Measurements on CdS (P63mc) find a band gap of 2.42 eV.
Q: What does GW (G0W0@r2SCAN) give for wurtzite CdS (space group P63mc)?
A: The computed band gap is 2.48 eV.

Task: estimate the HSE06 result for K2B12F12·2H2O (space group P21/c).
Answer: computed band gap 4.00 eV